Computed values

With rev-vdW-DF2, we obtain for HfSSe in P3m1 (+1.5% biaxial strain in the (0001) plane) a calculated minimum direct band gap of 1.675 eV.
Calculations on Ba₂FeNbO₆ in P4/mmm, No. 123 with WC (remark: not the ground state) yield a density of states within about 0.2 eV of the Fermi energy of 0.260 states/eV per atom, a spin polarization around the Fermi energy of -44.62 % and a max. atomic spin moment m_s of 3.420 μB.
With PBE, we obtain for CoTe in Cmcm (remark: doubtful: it includes the strain energy of another functional's geometry) an enthalpy of formation of 0.0 eV atom⁻¹. Experimentally, CoTe (NiAs type, P63/mmc) has a formation enthalpy of -37.6 kJ/mol (298 K).
Calculations on KI3 in I4/mmm (on the lattice of RbI3) with PBEsol yield an average nearest-neighbor distance of 3.350 Å and an average distance from the K site to its 4 nearest neighbors of 3.350 Å.
Calculations on ScAlN2 in P4/mmm with LDA yield a V/N of 10 Å³/atom.
With PBE+D3(BJ), we obtain for TiMoS₂Te₂ in P-6m2, No. 187 (-1.5% (0001) biaxial strain) a net magnetization of 0.0 μB/atom.
Calculations on MgZnO₂ in Pmm2, No. 25 with PBEsol yield a V/N of 12 Å³/atom.
Calculations on simple cubic BaBiO₃ with SevenNet-0 (machine-learned potential) yield a V/N of 17 Å³/atom. Measurements on BaBiO3 (C2/m) find a volume of 16.42 Å³/atom (diffraction).
With PBE, we obtain for Ba₂MnCdO₄ in P4/mmm, No. 123 (+2.4% (001) biaxial strain) a density of states within about 0.4 eV of the Fermi energy of 0.146 states/eV per atom and a max. atomic spin moment m_s of 2.679 μB.
With BLYP, we obtain for Pd2GeIn in C222 a density of states within about 0.2 eV of the Fermi energy of 0.469 states/eV per atom and an average v_F of 6.050 10⁵ m/s.
With r²SCAN+D3(BJ), we obtain for SrCaO₂ in P-6m2, No. 187 (remark: doubtful: it includes the strain energy of another functional's geometry) an enthalpy of formation of -3.1 eV atom⁻¹.
Calculations on In₄PAs₂Sb in R3m, No. 160 with PBEsol yield an enthalpy of formation of -0.1 eV atom⁻¹.